Simulation summary

LAK gives Br₆GeK₂ (#14) (remark: doubtful: it includes the strain energy of another functional's geometry) a formation energy of -1.4 eV per atom.
r²SCAN predicts that full-Heusler AlTaFe2 (Fm-3m) has a volume of 13 Å³ per atom.
LDA gives GeRu (#221) a volume of 13 Å³ per atom.
r2SCAN+rVV10 gives Y2Zr2O7 (Fd-3m) (-2.4% biaxial strain in the (001) plane) an energy relative to the unstrained cell of 17.11 meV/atom and a mean in-plane stress, positive in tension of -9.122 GPa.
SevenNet-0 (machine-learned potential) gives Si2GeSn (P3m1) (+2% biaxial strain in the (0001) plane) a lowest optical phonon at the zone centre (negative if imaginary) of 63.18 cm⁻¹.
r²SCAN predicts that Cu₆SbSn (#25) (remark: doubtful: it includes the strain energy of another functional's geometry) has a formation energy of 0.1 eV per atom.
PBE gives PtNiTe2 (P-3m1) (-1.5% uniaxial strain along [1-100]) a mean transverse strain of 0.628 %.
PET-OMAD-S+D3(BJ) (machine-learned potential) gives ordered GaP₀.₅As₀.₅ (#156) a lowest optical phonon at the zone centre (negative if imaginary) of 56.62 cm⁻¹.
PBE gives Cu₂O₂Pb (#15) (-2.25% biaxial strain parallel to (010)) a volume of 16 Å³ per atom. Experimentally, unstrained Cu2O2Pb (C2/c) has a volume of 15.08 Å³/atom (diffraction).
r²SCAN predicts that CdMgO₃Zn (#156) (-1% biaxial strain parallel to (112̄0)) (remark: doubtful) has a hole mass (harmonic mean over directions) of 1.106 m_e.
PET-OMAD-S (machine-learned potential) predicts that GeO₈Ti₃ (#115) has a volume of 11 Å³ per atom.
PBE gives O₂Si (#182) a lattice constant a of 5.101 Å, a lattice constant c of 8.629 Å, a density of 2.053 g/cm³, a mean distance to the nearest neighbour of 1.620 Å and a shortest distance from Si to another atom of 1.615 Å. When it is measured, a = 5.05, c = 8.26 Å (LHP tridymite, high-temperature phase, listed with 400 C). When O2Si (hexagonal quartz-like) is measured, the density is 2.65 g/cm³.
PBEsol predicts that SeTaTe₃Ti (#156) (in the WTaSeTe₃ lattice) has a density of states within about 0.2 eV of the Fermi level of 0.938 states/eV per atom.
HSE06@PBE gives AlGa₅Sb₆ (#146) a calculated smallest direct gap of 0.688 eV.
r²SCAN gives BaSe3 (P-421m) (+2.25% biaxial strain in the (001) plane) a lowest optical phonon at the zone centre (negative if imaginary) of 53.06 cm⁻¹.
r²SCAN gives ordered Si₀.₈₇₅Ge₀.₁₂₅ (#215) a bulk modulus of 94 GPa.
rVV10 predicts that Mo₂NbSe₈W (#25) (+1.5% biaxial strain parallel to (010)) has a volume of 22 Å³ per atom.
PBE predicts that As₂Cu (#58) has a volume of 18 Å³ per atom.
PBEsol+D3(BJ) predicts that ordered MgS₀.₅Se₀.₅ (#166) (+1.2% biaxial strain parallel to (112̄0)) has a lowest optical phonon at the zone centre (negative if imaginary) of 140.1 cm⁻¹.
r²SCAN predicts that CaNi₂ (#227) (in the CaPd₂ lattice) has a bulk modulus of 30 GPa.
PBE gives N₃V₂Zr (#12) a density of 6.465 g/cm³, a mean distance to the nearest neighbour of 2.060 Å, a lattice constant a of 13.40 Å, a lattice constant b of 3.047 Å, a lattice constant c of 6.046 Å and a β of the conventional cell of 101.9 °.
PBEsol gives Cr₃Si (#223) (+2% biaxial strain parallel to (110)) a density of states within about 0.2 eV of the Fermi level of 0.711 states/eV per atom, an energy relative to the unstrained cell of 13.97 meV/atom and a mean in-plane stress, positive in tension of 9.948 GPa.
TPSS predicts that Co₂Pd (#123) has a density of states within about 0.2 eV of the Fermi level of 1.219 states/eV per atom, a mean Fermi velocity of 2.720 10⁵ m/s, a spin polarisation near the Fermi level of -78.32 % and a largest spin moment on one atom of 2.052 μB.
PBEsol predicts that β-Ga₂O₃ has a shortest distance from O to its first shell of neighbours of 1.840 Å and a longest distance from O to its first shell of neighbours of 2.077 Å.
WC predicts that Ti2PSn (P63/mmc) (on the lattice of Ti2BSn) has a density of states within about 0.2 eV of the Fermi level of 0.634 states/eV per atom.
PBE0 gives ordered Ge₀.₂₅Si₀.₇₅ (#8) a calculated band gap of 1.6 eV.
PBE predicts that O₆Si₂Sn (#5) (remark: doubtful) has a hole mass (harmonic mean over directions) of 3.163 m_e.
PBE predicts that BaO₆PbSnZr (#47) (remark: doubtful: it includes the strain energy of another functional's geometry) has a formation energy of -2.3 eV per atom.
r2SCAN+D3(BJ) predicts that AgLaO₇Ta₂ (#119) (uniaxial [110] strain of -1%) has an electron effective mass of 0.54 electron masses.
PBE predicts that O₃ScY (#12) (P = 12 GPa) has a lattice constant a of 12.58 Å, a lattice constant b of 3.501 Å, a lattice constant c of 6.004 Å, a density of 5.162 g/cm³, a mean distance to the nearest neighbour of 2.103 Å and a mean distance from the Y site to its 7 nearest neighbours of 2.288 Å. As measured, O3ScY (perovskite, Pnma) at ambient pressure has a density of 4.931 g/cm³ (from unit-cell volume).
r²SCAN gives Cd₂MoO₆Si (#225) a magnetic moment of 0.2 μB per atom.
BLYP gives Sr2HfNbO6 (P4/mmm) (at 5 GPa) a volume of 14 Å³ per atom.